Calculated properties

Task: estimate the r²SCAN+U result for LuIG (Lu₃Fe₅O₁₂).
Answer: largest atomic moment 3.97 μB, magnetisation 0.25 T and lead of parallel spins over the best other order -188 meV per magnetic atom
When it is measured, the saturation magnetisation is 0.176 T (garnet, 298 K).

Task: estimate the DFT-HSE06 result for Rb3(OH)3·2H2O (Pm).
Answer: calculated band gap 5.5 eV

Task: estimate the r²SCAN+U result for La4Co2O9 (C2).
Answer: magnetic moment 0.0 μB per atom

Task: estimate the r²SCAN+U+rVV10 result for CaMn₄O₈ (P1̄, no. 2).
Answer: volume 13 Å³ per atom

Task: estimate the r²SCAN0 result for Rb₂LiAlF₆ (R3̄m, no. 166).
Answer: volume 13 Å³ per atom

Task: estimate the r²SCAN+rVV10 result for K₃AgTe₅ (P2/m, no. 10).
Answer: volume 37 Å³ per atom

Task: estimate the r²SCAN+U+rVV10 result for FeTiCl₅ (C2/m, no. 12).
Answer: magnetic moment 0.0 μB per atom

Q: What does DFT-r2SCAN give for EuBi₂O₄Cl (P4/mmm, no. 123)?
A: The volume is 17 Å³ per atom.
When it is measured, the volume is 16.82 Å³/atom (diffraction).

Task: estimate the r²SCAN+rVV10 result for Ba₄CdS₅ (R3̄m, no. 166).
Answer: density 4.61 g/cm³, energy above competing phases 80 meV/atom and cohesive energy 4.62 eV/atom

Q: What does DFT-HSE06 give for K₂PtF₆ (P3̄m1, no. 164)?
A: The calculated band gap is 4.9 eV.

Task: estimate the DFT-PBE result for Li₂BC₃ (Fmmm, no. 69).
Answer: density 2.34 g/cm³, energy above competing phases 23 meV/atom, cohesive energy 5.68 eV/atom and states at Fermi level 0.10 per eV per atom

Task: estimate the DFT-r2SCAN result for Pa₂SiSe (R3̄m, no. 166).
Answer: density 9.87 g/cm³, cohesive energy 5.94 eV/atom and states at Fermi level 0.867 per eV per atom

Task: estimate the DFT-r2SCAN result for Sr₂Pd₂Cd (Immm, no. 71).
Answer: volume 25 Å³ per atom

Task: estimate the HSEsol result for BeGa2S4 (I-42m).
Answer: volume 19 Å³ per atom

Task: estimate the DFT-r2SCAN result for AcVO₄ (I4₁/amd, no. 141).
Answer: magnetic moment 0.0 μB per atom

Task: estimate the r²SCAN+rVV10 result for Rb₂S (P6̄2m, no. 189).
Answer: formation energy -1.2 eV per atom
Measurements on Rb2S (Fm-3m) find a formation enthalpy of -83.2 kcal/mol (298 K).

Q: What does DFT-PBEsol give for Mg₇Zr₂S₁₁ (C2/m, no. 12)?
A: The calculated band gap is 1.5 eV.

Task: estimate the r²SCAN+rVV10 result for MgMn₅Te₈ (P3̄m1, no. 164).
Answer: formation energy -0.5 eV per atom

Q: What does DFT-r2SCAN give for KSnF5 (P4/mmm)?
A: The calculated band gap is 5.3 eV.

Task: estimate the DFT-PBE result for Li₂CoSiO₄ (Pmn2₁, no. 31).
Answer: calculated least direct gap 1.07 eV

Task: estimate the rev-vdW-DF2 result for SnSbAsTe (R3m, no. 160).
Answer: formation energy -0.1 eV per atom

Q: What does DFT-PBE give for Zr₃Rh₃AlSn₂ (P6̄2m, no. 189)?
A: The formation energy is -0.7 eV per atom.

Q: What does DFT-r2SCAN give for PrNi₃O₆ (C2, no. 5) (remark: 4f moments left out)?
A: The largest atomic moment is 1.60 μB, the magnetisation is 0.00 T and the lead of parallel spins over the best other order is -1 meV per magnetic atom.

Q: What does r²SCAN+U give for CdCo2O4 (Fd-3m)?
A: The volume is 10 Å³ per atom.